First-principles data

According to r²SCAN, NaSr2LaSe4 (P2/m) (-1.5% biaxial strain in the (001) plane) has a cell volume per atom of 29.0 Å³/atom.
According to r²SCAN, Cs2BaSrF6 (Fm-3m) has a cell volume per atom of 23.7 Å³/atom.
According to HSE06, NbTaAl2 (Cmmm) has a cell volume per atom of 16.6 Å³/atom.
According to SevenNet-0 (machine-learned potential), SrCaPt2Ga (Imm2) (-1% biaxial strain in the (010) plane) has a cell volume per atom of 22.7 Å³/atom.
According to PET-MAD-S 1.6 (machine-learned potential), CuPt4 (I4/m, No. 87) (-0.8% equibiaxial strain in (001)) has a cell volume per atom of 14.6 Å³/atom.
According to CAM-B3LYP, wurtzite boron phosphide (P63mc, No. 186) has a cell volume per atom of 11.6 Å³/atom. Measurements on BP (F-43m) find a volume of 11.77 Å³/atom (diffraction).
According to HSE06, V6Mo3TiCr2 (Immm, No. 71) has a cell volume per atom of 13.5 Å³/atom.
At the SCAN+rVV10 level, Zr2TiSb (P4/mmm, No. 123) shows a cell volume per atom of 20.3 Å³/atom.
According to r²SCAN, BeCu2SnTe4 (I-4, No. 82) (-2.4% uniaxial strain parallel to [100]) has a cell volume per atom of 26.9 Å³/atom.
At the PBEsol level, Mg3Au2In (P4/mmm, No. 123) shows a cell volume per atom of 18.9 Å³/atom.
At the MACE-MPA-0 (machine-learned potential) level, BaInO3 (Pm-3m, No. 221) shows a cell volume per atom of 15.7 Å³/atom.
At the PET-OMAD-S (machine-learned potential) level, Cu2HgSiSeTe3 (Cm, No. 8) (-3.6% uniaxial strain parallel to [100]) shows a cell volume per atom of 25.7 Å³/atom.
According to MS0, Pt3Ni2Au (P4/mmm, No. 123) (remark: doubtful) has a cell volume per atom of 13.8 Å³/atom.
At the AM05 level, InGaSe2 (R3m) shows a cell volume per atom of 23.4 Å³/atom.
According to r²SCAN, MgCd2Hg2Se5 (I-4m2) (-1.2% uniaxial strain along [110]) has a cell volume per atom of 28.5 Å³/atom.
At the TM level, LaYV2O8 (I-4m2) (at 9 GPa) shows a cell volume per atom of 13.4 Å³/atom.